DFT results

Q: What does r²SCAN+D3(BJ) give for Ag4SSe (P4mm) (remark: without LO-TO splitting)?
A: The maximum zone-center phonon frequency (no LO-TO splitting) is 278 1/cm.

Q: What does hybrid DFT (HSE06) give for Pd₃W (#194) (remark: without LO-TO splitting)?
A: The maximum zone-center phonon frequency (no LO-TO splitting) is 241 1/cm.

Task: estimate the SevenNet-0 (machine-learned potential) result for cobalt monosilicide (#62) (+1% strain along the [010] axis, no transverse cell relaxation) (remark: without LO-TO splitting).
Answer: maximum zone-center phonon frequency (no LO-TO splitting) 388 1/cm
As measured, unstrained CoSi (P213) has a highest zone-centre phonon of 420 cm⁻¹ (single crystal, infrared reflectivity).

Q: What does DFT-PBEsol give for Cd2SnSSe2 (P3m1) (on the lattice of Cd2ZnSSe2) (remark: without LO-TO splitting)?
A: The maximum zone-center phonon frequency (no LO-TO splitting) is 314 1/cm.

Task: estimate the DFT-PBEsol result for ordered MgS₀.₂₅Se₀.₅Te₀.₂₅ (#115) (remark: without LO-TO splitting).
Answer: maximum zone-center phonon frequency (no LO-TO splitting) 334 1/cm

Q: What does PET-OMat-S (machine-learned potential) give for Rh₂FeTi₃ (#123) (in the Zr₃FeRh₂ lattice) (remark: without LO-TO splitting)?
A: The maximum zone-center phonon frequency (no LO-TO splitting) is 195 1/cm.

Task: estimate the DFT (r2SCAN) result for NbRuAs (F-43m) (remark: without LO-TO splitting).
Answer: maximum zone-center phonon frequency (no LO-TO splitting) 244 1/cm

Task: estimate the DFT (LDA) result for ordered In₀.₂₅Al₀.₇₅As₀.₅P₀.₅ (#156) (remark: without LO-TO splitting).
Answer: maximum zone-center phonon frequency (no LO-TO splitting) 448 1/cm

Q: What does DFT (r2SCAN) give for hexagonal CoMnGe (#194) (-1.5% axial strain in the [112̄0] direction) (remark: without LO-TO splitting)?
A: The maximum zone-center phonon frequency (no LO-TO splitting) is 299 1/cm.

Q: What does DFT-PBEsol give for GaY (#63) (in the YSi lattice) (remark: without LO-TO splitting)?
A: The maximum zone-center phonon frequency (no LO-TO splitting) is 237 1/cm.

Q: What does PET-OMat-S (machine-learned potential) give for Cu₂MgCa₃ (#123) (ε_biax = -1% in the (100) plane) (remark: without LO-TO splitting)?
A: The maximum zone-center phonon frequency (no LO-TO splitting) is 202 1/cm.

Task: estimate the DFT (r2SCAN) result for CuLiAuPSe₄ (#82) (+0.5% axial strain in the [001] direction) (remark: without LO-TO splitting).
Answer: maximum zone-center phonon frequency (no LO-TO splitting) 383 1/cm

Task: estimate the PET-OMat-S (machine-learned potential) result for AuRu (#129) (remark: without LO-TO splitting).
Answer: maximum zone-center phonon frequency (no LO-TO splitting) 250 1/cm

Task: estimate the DFT-PBEsol result for lithium aluminum disulfide (#166) (remark: without LO-TO splitting).
Answer: maximum zone-center phonon frequency (no LO-TO splitting) 469 1/cm

Q: What does DFT-PBEsol give for AuK₃SeS (#161) (remark: without LO-TO splitting)?
A: The maximum zone-center phonon frequency (no LO-TO splitting) is 343 1/cm.

Q: What does DFT-PBEsol give for CoAlB (#129) (remark: without LO-TO splitting)?
A: The maximum zone-center phonon frequency (no LO-TO splitting) is 586 1/cm.

Task: estimate the DFT-PBEsol result for silicon(IV) oxide (#20) (+1.5% axial strain in the [001] direction) (remark: without LO-TO splitting).
Answer: maximum zone-center phonon frequency (no LO-TO splitting) 1231 1/cm
Measurements on unstrained SiO2 (P42/mnm) find a highest zone-centre phonon of 966.2 cm⁻¹ (Raman).

Task: estimate the DFT (r2SCAN) result for Ru2Ga3 (I4/mmm) (remark: without LO-TO splitting).
Answer: maximum zone-center phonon frequency (no LO-TO splitting) 241 1/cm

Task: estimate the DFT (LDA) result for NiIrZrMg (#216) (remark: without LO-TO splitting).
Answer: maximum zone-center phonon frequency (no LO-TO splitting) 322 1/cm

Task: estimate the DFT-PBEsol result for SnMg₄Sb (#123) (remark: without LO-TO splitting).
Answer: maximum zone-center phonon frequency (no LO-TO splitting) 233 1/cm

Task: estimate the HSE03 result for Zr₂Hf (#191) (-1.5% equibiaxial strain in (0001), other strain components zero) (remark: without LO-TO splitting).
Answer: maximum zone-center phonon frequency (no LO-TO splitting) 165 1/cm

Q: What does SOGGA give for ordered Cd₀.₅Hg₀.₅S₀.₅Te₀.₅ (#25) (remark: without LO-TO splitting)?
A: The maximum zone-center phonon frequency (no LO-TO splitting) is 265 1/cm.

Q: What does DFT-PBEsol give for Sn₂Mo (#140) (remark: without LO-TO splitting)?
A: The maximum zone-center phonon frequency (no LO-TO splitting) is 225 1/cm.

Q: What does PET-OMat-S (machine-learned potential) give for Au₅Pd (#65) (remark: without LO-TO splitting)?
A: The maximum zone-center phonon frequency (no LO-TO splitting) is 152 1/cm.

Q: What does PET-OMAD-S (machine-learned potential) give for RbGeP (#160) (remark: without LO-TO splitting)?
A: The maximum zone-center phonon frequency (no LO-TO splitting) is 336 1/cm.

Task: estimate the DFT-PBEsol result for WYN₃ (#11) (remark: without LO-TO splitting).
Answer: maximum zone-center phonon frequency (no LO-TO splitting) 942 1/cm

Q: What does DFT (r2SCAN) give for Ba2SrWO6 (Fm-3m) (on the lattice of Ba2SrSeO6) (remark: without LO-TO splitting)?
A: The maximum zone-center phonon frequency (no LO-TO splitting) is 926 1/cm.

Q: What does PET-OMAD-S (machine-learned potential) give for Ni₄TaHfSi₄ (#65) (at 10 GPa) (remark: without LO-TO splitting)?
A: The maximum zone-center phonon frequency (no LO-TO splitting) is 587 1/cm.

Task: estimate the DFT-PBEsol result for A15 V3Ga (Pm-3n) (on the lattice of V3Al) (remark: without LO-TO splitting).
Answer: maximum zone-center phonon frequency (no LO-TO splitting) 256 1/cm

Q: What does PET-MAD-S 1.6 (machine-learned potential) give for Ti2Al (P-62m) (remark: without LO-TO splitting)?
A: The maximum zone-center phonon frequency (no LO-TO splitting) is 383 1/cm.

Q: What does DFT-PBEsol give for InLuSe₂ (#166) (remark: without LO-TO splitting)?
A: The maximum zone-center phonon frequency (no LO-TO splitting) is 165 1/cm.

Q: What does PET-OMAD-S (machine-learned potential) give for Al₂Ca₃S₆ (#146) (remark: without LO-TO splitting)?
A: The maximum zone-center phonon frequency (no LO-TO splitting) is 486 1/cm.